{"formula": "KGeAs", "sg": "P3m1", "xc": "SCAN+rVV10", "directionally averaged hole effective mass (harmonic mean) [m_e]": 0.290}
{"formula": "ZrTa3Si4Te4", "sg": "I4mm", "xc": "r2SCAN+rVV10", "density of states within about 0.4 eV of the Fermi energy [states/eV per atom]": 0.354, "ΔH_mix relative to TaSiTe (P4/nmm) and ZrSiTe (P4/nmm) [meV/atom]": 7.856}
{"formula": "CdZnSSe", "sg": "Pmm2", "case": "+2.4% biaxial strain in the (001) plane", "xc": "DFT (r2SCAN)", "computed smallest direct gap [eV]": 1.477, "measured": "Cd0.5Zn0.5S0.5Se0.5 (wurtzite, P63mc): band gap = 2.43 eV (film, 300 K, optical transmission)"}
{"formula": "Sc3N2", "sg": "R-3m", "xc": "DFT-PBEsol", "remark": "without LO-TO splitting", "highest optical phonon frequency at Γ [cm⁻¹]": 529}
{"formula": "Cd6HfO8", "sg": "Fm-3m", "xc": "DFT-PBEsol", "cell volume per atom [A^3/atom]": 13.6}
{"formula": "GaAlO3", "sg": "P21/m", "xc": "DFT (r2SCAN)", "formation energy [eV atom⁻¹]": -2.62}
{"formula": "NaPdPS4", "sg": "I4/mcm", "xc": "DFT-PBEsol", "formation energy [eV atom⁻¹]": -0.60}
{"formula": "TiNb2Ir9", "sg": "P-3m1", "xc": "DFT (r2SCAN)", "density of states within about 0.4 eV of the Fermi energy [states/eV per atom]": 0.448, "arithmetic mean of the Voigt and Reuss shear moduli [GPa]": 214.6, "modulus of elasticity (Hill average) [GPa]": 530.5, "highest phonon frequency at q = 0 for the cell used in the calculation [cm⁻¹]": 248.2, "ΔH_mix relative to TiIr3 (Pm-3m) and NbIr3 (Pm-3m) [meV/atom]": -11.86, "Poisson's ratio (Hill)": 0.236}
{"formula": "HfTiZr2S2Se6", "sg": "P1", "xc": "DFT (LDA)", "remark": "doubtful: it includes the strain energy of another functional's geometry", "ΔH_mix relative to HfZrSSe3 (Cm) and TiZrSSe3 (Cm) [meV/atom]": 3.749}
{"formula": "β-TaNO", "sg": "P21/c", "xc": "r2SCAN+D3(BJ)-ATM", "one-third of the trace of the high-frequency dielectric tensor": 7.923, "direction-averaged n(0)": 2.815}
{"formula": "BaCu2Al", "sg": "R-3m", "xc": "DFT (r2SCAN)", "density of states within about 0.2 eV of the Fermi energy [states/eV per atom]": 0.479, "average vF [10⁵ m/s]": 6.019}
{"formula": "Ca2Mg2PAsI2", "sg": "P2/m", "xc": "hybrid DFT (HSE06)", "bulk modulus B [GPa]": 35}
{"formula": "SrAu2", "sg": "Fd-3m", "xc": "DFT-PBEsol", "minimum optical phonon frequency ω_min at the Γ point (imaginary modes negative) [cm⁻¹]": 55.95}
{"formula": "monoclinic WO3", "sg": "P21/c", "case": "-2% uniaxial strain along [100]", "xc": "PET-OMat-S (machine-learned potential)", "remark": "without LO-TO splitting", "highest optical phonon frequency at Γ [cm⁻¹]": 1011}
{"formula": "BaAl2AuZn", "sg": "I4mm", "xc": "hybrid DFT (HSE06)", "remark": "doubtful: it includes the strain energy of another functional's geometry", "formation energy [eV atom⁻¹]": -0.43}
{"formula": "InGaCdO4", "sg": "R3m", "xc": "DFT (r2SCAN)", "mass per unit volume [g/cm³]": 6.670, "mean distance to the closest neighbouring atom [angstrom]": 2.042, "unit cell dimension a [angstrom]": 3.385, "cell parameter along the c axis [angstrom]": 27.17, "mean bond length between the Cd site and its 4 nearest neighbours [angstrom]": 2.165}